Simulation summary

With r2SCAN, we obtain for O_i in Fe7InN2 in Fm-3m, #225 (remark: with a doubt in its output) a binding energy for single-O insertion of 1.46 eV.
With r²SCAN+U, we obtain for Li2CeMnO4 in I-4m2 a crystal density of 4.98 g/cm^3 and a decomposition energy ΔEd (compound minus competing phases) of 56 meV/atom.
With r²SCAN+rVV10, we obtain for the (131) surface of TbSnGe in Cmcm a surface energy σ of 1.19 J/m².
With HSE06, we obtain for Y3InO6 in Ia-3, #206 a calculated minimum direct band gap of 4.10 eV. In experiments on Y1.5In0.5O3 (alloy, Ia-3), the band gap is 4.7 eV (film, UV-vis transmission).
With r2SCAN, we obtain for YbAlO3 in Pnma, #62 (remark: the magnetic order is undecided) a maximum on-site magnetic moment of 0.93 μB, a μ_0M_s of 0.23 T and an energy change from FM to the most stable non-FM ordering of 1 meV per magnetic atom. In experiments on it, the saturation moment per atom is 0.76 μB (2 K, angle-dependent magnetisation at 5 T).
Calculations on NiPd2F9 in P321, #150 with r2SCAN yield a crystal density of 4.76 g/cm^3, a decomposition energy ΔEd (compound minus competing phases) of 81 meV/atom, an E_coh of 3.34 eV atom⁻¹ and a Fermi-level density of states of 0.24 per eV per atom.
Calculations on rhombohedral GeSe with HSE06 yield a calculated bandgap energy of 0.62 eV. Experimentally, GeSe (orthorhombic, Pnma) has a band gap of 1.16 eV.
With r2SCAN, we obtain for HfCuGeAs in P4/nmm, #129 an incompressibility of 130 GPa.
With r2SCAN, we obtain for Nb5Si4 in P41212 a crystal density of 6.74 g/cm^3, a decomposition energy ΔEd (compound minus competing phases) of 44 meV/atom, an E_coh of 6.29 eV atom⁻¹ and a Fermi-level density of states of 0.58 per eV per atom.
Calculations on the (10-11) surface of MoP in P-6m2, #187 with RPBE yield a RPBE ΔE_ads(*C) of 2.14 eV.
With r2SCAN, we obtain for Cr2Rh4C in P-3m1, #164 an incompressibility of 250 GPa.
Calculations on the (11-2) surface of Ca3V2O8 in C2/m, #12 with r²SCAN+U yield an anion-site hydrogen adsorption energy ΔE_ads of -0.07 eV.